crystal & space group & case & theory & volume [A^3/atom] & experimental value \\
\hline
Y2ScInN4 & P4/mmm, No. 123 & - & DFT-PBEsol & 13.2 & - \\
CaPbS2 & C2/m, No. 12 & - & PET-OMAD-S (machine-learned potential) & 24.2 & - \\
Sc2ZnIn & P4/mmm, No. 123 & - & HSE12s & 20.7 & - \\
Zr3FeRh2 & P4/mmm, No. 123 & - & DFT-PBEsol & 16.6 & - \\
zirconium disulfide & P21/m, No. 11 & - & SCAN & 20.4 & - \\
GeSi5 & P3m1, No. 156 & - & DFT-PBEsol & 20.4 & - \\
Mg2Hf4CN & P-3m1, No. 164 & - & mBEEF & 17.4 & - \\
Ca2SF2 & P-3m1, No. 164 & - & SevenNet-0 (machine-learned potential) & 17.8 & - \\
lanthanum silver oxysulfide & Cmme, No. 67 & - & MACE-MPA-0 (machine-learned potential) & 19.6 & LaAgOS (P4/nmm): volume = 18.74 Å³/atom (diffraction) \\
NbPt & Amm2, No. 38 & +1% uniaxial strain along [001] & r²SCAN+SOC & 16.6 & - \\
Ti2W4CN5 & P3m1, No. 156 & - & PET-OMat-S (machine-learned potential) & 10.3 & - \\
Pb5SSe3Te & R3m, No. 160 & - & PBE0-1/3 & 29.6 & - \\